DFT results

| Formula | Space group | System | Functional | Remark | Result | expt. |
|---|---|---|---|---|---|---|
| Hf₃Zr₂N₄ | #12 | (001) in-plane biaxial strain of -2.4% | MACE-MPA-0 (machine-learned potential) | - | strain energy 21.36 meV/atom; direction-averaged in-plane stress σip (positive for tension) -11.29 GPa | - |
| RhIrNi2Al4 | Pmm2 | - | BLYP | - | volume per atom 13.6 Å³ per atom | - |
| Ba₃W₂O₉ | #166 | - | PBEsol | - | volume per atom 14.0 Å³ per atom | Ba3W2O9 (R-3c): volume = 14.80 Å³/atom (diffraction) |
| Hf₂Co₃Si₄ | #164 | - | PET-OMat-S (machine-learned potential) | - | min. optical phonon freq. at Γ (imag. as negative) 70.12 cm-1 | - |
| In₃GaSb₄ | #121 | - | PET-OMat-S (machine-learned potential) | - | enthalpy of formation -0.11 eV/atom | - |
| zinc metastannate | #38 | - | WC | - | calculated band gap 0.38 eV | ZnSnO3 (R-3): optical gap = 3.7 eV (at an unstated temperature, by optical absorption) |
| MgLa₂CrO₆ | #148 | - | revTPSS | - | volume per atom 11.7 Å³ per atom | - |
| IrNi₅ | #65 | at the lattice parameters of CoNi₅ | PBEsol | - | net magnetic moment μ 0.25 μB/atom | - |
| CsRbBr₂F₄ | #166 | - | LDA | doubtful: it relaxed to a cell whose proportions differ from the given one's by over 8% | C13 28.33 GPa; C33 70.16 GPa; C44 19.88 GPa; Poisson's ratio (Voigt–Reuss–Hill average) 0.314; longitudinal acoustic velocity (polycrystalline average) 3.478 km s⁻¹; transverse elastic wave velocity in the polycrystal 1.810 km s⁻¹ | - |
| Cs₂HfClBr₅ | #107 | - | HSE06 | - | calculated band gap 4.42 eV | - |
| Hg₂Zn₃SSe₄ | #160 | - | r2SCAN | - | conduction-band effective mass 0.06 m₀ | - |
| La₆Co₂Mn | #162 | - | r2SCAN | - | C44 5.03 GPa; Poisson's ratio (Voigt–Reuss–Hill average) 0.384; longitudinal acoustic velocity (polycrystalline average) 2.352 km s⁻¹; transverse elastic wave velocity in the polycrystal 1.020 km s⁻¹; Debye temperature from elastic constants 109.8 K | - |
| TaV₂Si₆ | #21 | - | LDA+SOC | - | DOS within ~0.2 eV of EF 0.484 states/eV per atom | - |
| Pb3SeTe2 | P-3m1 | - | PBEsol | - | calculated band gap 0.49 eV | - |
| Ag₂Te₂Se | #12 | - | LAK | - | DOS within ~0.2 eV of EF 0.507 states/eV per atom | - |
| Pd₄InGa₅ | #8 | applied [010]–[100] shear of +4.5% | rMS-RPBEl | - | DOS within ~0.2 eV of EF 0.277 states/eV per atom; strain energy 4.002 meV/atom; tangential stress 1.821 GPa | - |
| L12 Fe₃Ga | - | - | LDA | - | volume per atom 11.2 Å³ per atom | volume = 12.45 Å³/atom (diffraction) |
| C₁₂H₁₆CdN₂O₈ | #12 | under 1.5 GPa pressure | DSH | - | calculated Eg (direct) 6.434 eV | - |
| CaRu₂BSi₂ | #123 | - | BLYP | - | calculated band gap 0.00 eV | - |
| Sr₂Ag₂Bi₂Se₃S₃ | #6 | - | M05 | - | calculated band gap 2.91 eV | - |
| Cs₂KRhF₆ | #225 | - | optB88-vdW | - | volume per atom 18.5 Å³ per atom | - |
| Pb₃SnS₄ | #65 | at the lattice parameters of Pb₃SnSe₄ | r2SCAN | - | bulk elastic modulus 37 GPa | - |
| MoOs3 | Pmmn | - | MACE-MPA-0 (machine-learned potential) | without LO-TO splitting | top zone-centre optical mode 195 cm-1 | - |
| SrBrCl | Cmmm | - | rev-vdW-DF2 | - | volume per atom 36.2 Å³ per atom | - |
| LaPtSbO₆ | #162 | - | r2SCAN+rVV10 | - | calculated band gap 1.38 eV | - |
| Sn₉Si₇ | #156 | (0001) in-plane biaxial strain of -1.5% | r2SCAN | - | volume per atom 27.4 Å³ per atom | - |
| CCl₃F₃Sn | #12 | - | PET-MAD-S 1.6+D3(BJ) (machine-learned potential) | - | enthalpy of formation -1.38 eV/atom | - |
| Ga₅Al₃Se₇S | #156 | under 0.5 GPa pressure | r2SCAN | doubtful | conduction-band effective mass 0.60 m₀ | - |
| Ti₄FeAl₅ | #123 | - | r2SCAN | - | DOS within ~0.2 eV of EF 0.755 states/eV per atom | - |
| W2SSe3 | P3m1 | - | GFN1-xTB (tight binding) | - | total-energy difference E − E(ordered Imm2) 7.830 meV/atom | - |
| BaRa₂Ga₃Si₃H₃ | #146 | at the lattice parameters of BaRa₂Al₃Si₃H₃ | revPBE0 | - | calculated Eg (direct) 2.098 eV | - |
| InScZnO₄ | #160 | - | LDA | - | volume per atom 12.3 Å³ per atom | - |